DFT results

[GGA-PBEsol] ordered HgSe0.5Te0.5 (space group No. 115): V/N = 31.8 Å^3/atom
[GGA-PBEsol] AlCu (space group No. 166): V/N = 13.5 Å^3/atom [experiment: AlCu (C2/m): volume = 14.03 Å³/atom (diffraction)]
[PBE+D3(BJ)] wurtzite CdSe, biaxial ε_∥ = -1%, (0001) plane: electron effective mass m* = 0.06 m₀ [experiment: unstrained CdSe (wurtzite, P63mc): electron mass = 0.13 m_e (300 K)]
[PET-MAD-S 1.6 (machine-learned potential)] Cs2ZrCl6 (space group Fm-3m): V/N = 32.1 Å^3/atom [experiment: volume = 31.50 Å³/atom (diffraction)]
[RPBE] zincblende BN, biaxial ε_∥ = -2%, (111) plane: m_h* (harmonic average over directions) = 0.535 m₀
[GGA-PBEsol] InCuPd2 (space group No. 187), cell parameters taken from Ag2CuIn: ρ_0λ along c = 11.85 10⁻¹⁶ Ω m²
[HSE] GaInScN3 (space group No. 156), biaxial ε_∥ = +1.5%, (0001) plane: calculated min. direct gap = 2.881 eV
[GGA-PBEsol] ordered Ge0.25Si0.75 (space group No. 115), biaxial ε_∥ = -1.6%, (001) plane: V/N = 20.2 Å^3/atom
[GGA-PBEsol] IrO2 (space group No. 136), +2.4% (001) biaxial strain, out-of-plane dimension fixed: 300 K lattice-scattering resistivity in the basal plane = 8.476 micro-ohm cm, ρ_c (phonon-limited, 300 K) = 13.81 micro-ohm cm, electron-phonon interaction constant lambda = 0.166, electron mean free path λ (300 K) = 13.77 nm [experiment: unstrained IrO2 (rutile, P42/mnm): resistivity = 28 μΩ cm (single crystal, in the basal plane, 300 K, resistivity), resistivity = 49 μΩ cm (single crystal, along c, 300 K, resistivity)]
[BLYP+D3] GaAl2P2As (space group I-4m2): isotropic aggregate V_S = 3.822 km s⁻¹, Debye temperature from elastic constants = 448.6 K
[GGA-PBE] cubic ReO3, biaxial ε_∥ = +1.2%, (001) plane (remark: doubtful): density of states within about 0.2 eV of the Fermi energy = 0.223 states/eV per atom
[MACE-MPA-0 (machine-learned potential)] TiSiC2 (space group No. 160), biaxial ε_∥ = +0.75%, (0001) plane: elastic strain energy = 1.533 meV per atom, average in-plane normal stress (+ tensile, − compressive) = 2.745 GPa